CsAg3O2 in P-3m1 by r2SCAN => formation enthalpy -0.5 eV per atom
tellurium (Te) in Pm-3m by r2SCAN+rVV10 => formation enthalpy 0.1 eV per atom; vs experiment: Te (amorphous): formation enthalpy = 2.7 kcal/mol (298 K)
PaB2 in P6/mmm by r2SCAN => formation enthalpy -0.7 eV per atom
B2 rhodium aluminide in Pm-3m by r2SCAN => formation enthalpy -1.2 eV per atom; vs experiment: formation enthalpy = -212.7 kJ/mol (powder, direct synthesis calorimetry)
SrCdGe2O6 in R3 by HSE06 => formation enthalpy -1.8 eV per atom
CaPt2O6 in P-31m by r2SCAN => formation enthalpy -1.1 eV per atom
Li4Y3S5 in R-3m by r2SCAN+rVV10 => formation enthalpy -1.9 eV per atom
InHf2SbTe2 in P-4m2 by r2SCAN+rVV10 => formation enthalpy -0.6 eV per atom
K2ZnTiSe4 in P2_1 by r2SCAN+rVV10 => formation enthalpy -1.2 eV per atom
CaTh2N2Se2 in R-3m by r2SCAN => formation enthalpy -2.2 eV per atom
Ag3HgVO4 in P1 by r2SCAN => formation enthalpy -1.2 eV per atom
W2Te3O15 in R-3c by r2SCAN => formation enthalpy -1.5 eV per atom